SevenNet-0 (machine-learned potential) predicts that ordered SnS$_{0.75}$Te$_{0.25}$ (Amm2) ((100) in-plane biaxial strain of +0.8%) has a volume per atom of 28 Å3/atom. MACE-MPA-0 (machine-learned potential) gives Ta$_3$Ni$_4$ (I4/mmm) a volume per atom of 14 Å3/atom. r2SCAN gives Y2Pd3ZnSi4 (P-4m2) a volume per atom of 17 Å3/atom. MACE-MPA-0 (machine-learned potential) gives In3Ga4Sb4As3 (R3m) (+2.4% biaxial strain in the (0001) plane) a volume per atom of 31 Å3/atom. r2SCAN predicts that Ta$_8$Nb$_2$MnMo (I4/mmm) has a volume per atom of 17 Å3/atom. Stillinger-Weber (force field) predicts that Cd4ZnSTeSe3 (C2) (+2.4% uniaxial strain along [010]) has a volume per atom of 27 Å3/atom. HSE06 gives MoCr$_4$Ga (F$\bar{4}$3m) a volume per atom of 12 Å3/atom. PBEsol predicts that NaSn$_2$Te$_3$ (Immm) has a volume per atom of 30 Å3/atom. r2SCAN predicts that rock-salt GaSb has a volume per atom of 24 Å3/atom. MACE-MPA-0+D3(BJ) (machine-learned potential) gives CdClI (P2/m) a volume per atom of 30 Å3/atom. PBEsol gives Fe$_4$CoNi$_{15}$ (P4/mmm) (uniaxial strain ε = -3% along [110]) a volume per atom of 10 Å3/atom. r2SCAN+D3(BJ)-ATM gives YCu2Sn2 (P4/nmm) (-1% biaxial strain in the (001) plane) a volume per atom of 20 Å3/atom. rigid-ion Morse (force field) gives ZnZrO3 (R3c) a volume per atom of 12 Å3/atom. LDA predicts that HfFeAuSi2 (I-4m2) has a volume per atom of 14 Å3/atom. HSE06 gives PbRu$_2$S$_6$ (P$\bar{3}$1m) (under 4 GPa) a volume per atom of 18 Å3/atom. r2SCAN predicts that Mn$_3$FeCo$_2$Ni$_6$ (Pmm2) (remark: doubtful: the cell isn't fully relaxed) has a volume per atom of 11 Å3/atom. PET-OMat-S (machine-learned potential) gives Ti7Ni6 (R-3m) (+1.5% biaxial strain in the (0001) plane) a volume per atom of 14 Å3/atom. CHGNet 0.3.0 (machine-learned potential) predicts that Ge$_7$C (P$\bar{4}$3m) ((111) in-plane biaxial strain of -1.6%) has a volume per atom of 20 Å3/atom. LDA gives PtGe2O4 (P21/c) a volume per atom of 12 Å3/atom. PET-OMat-S (machine-learned potential) gives Au5Ag (P-62m) a volume per atom of 18 Å3/atom. r2SCAN gives ordered Cd$_{0.2}$Zn$_{0.8}$O (Immm) (uniaxial strain ε = +1.5% along [010]) a volume per atom of 11 Å3/atom. LDA predicts that C$_4$H$_2$N$_4$S$_4$ (C2/c) (under 6 GPa) has a volume per atom of 11 Å3/atom. Experimentally, C4H2N4S4 (C2/c) at ambient pressure has a volume of 15.05 Å³/atom (291 K, diffraction). LAK predicts that Pb3SnO (Pm-3m) has a volume per atom of 28 Å3/atom. r2SCAN predicts that AuLi$_2$ (I4$_1$/amd) has a volume per atom of 15 Å3/atom.